DFT results

According to rSCAN, trigonal Se (No. 152) has a calculated minimum direct band gap of 1.442 eV. As measured, it has a smallest direct gap of 1.95 eV (at an unstated temperature). At the r2SCAN level, Ti5SnP6 (C2/m) shows a V/N of 16.5 Å³/atom.